Calculated properties

Crystal; Symmetry; System; experiment; Functional; Result
Lu3Co2In4; No. 174; -; -; r2SCAN; net moment 0.00 μB/atom
KTcO(PO4); C2/c; compare: mixture; -; BEEF-vdW; "formation energy in BEEF-vdW -1.884 eV per atom; spread of the formation energy over BEEF-vdW's ensemble 0.225 eV per atom; spread of the energy above the mixture of its competing phases 48 meV per atom; share of the ensemble in which it lies below the mixture of its competing phases 6 %"
Ba2Ni3Sb4; No. 72; -; -; r2SCAN+rVV10; calculated band gap 0.00 eV
MgZn2As2; No. 164; -; -; r2SCAN+rVV10; volume 18.8 Å³/atom
defect stannite HgIn2Te4; -; -; HgIn2Te4 (I-4): volume 33.81 Å³/atom (diffraction); PBE; volume 37.2 Å³/atom
PaTaN3; Pnma; -; -; r2SCAN; net moment 0.00 μB/atom
Al2Hf5S12; No. 164; -; -; HSE06; calculated least direct gap 2.05 eV
Li5Ti3O8; F222; -; -; r2SCAN; volume 8.8 Å³/atom
K3As11; No. 5; -; -; r2SCAN; energy of formation -0.31 eV/atom
Nd2PdO4; I4/mmm; -; -; r2SCAN; energy of formation -2.77 eV/atom
Sr2SnWO6; No. 14; -; -; r2SCAN+U; volume 14.6 Å³/atom
HgZn3CrCl8; C2; -; -; r2SCAN+U; "density 3.77 g/cm³; energy above competing phases 45 meV/atom"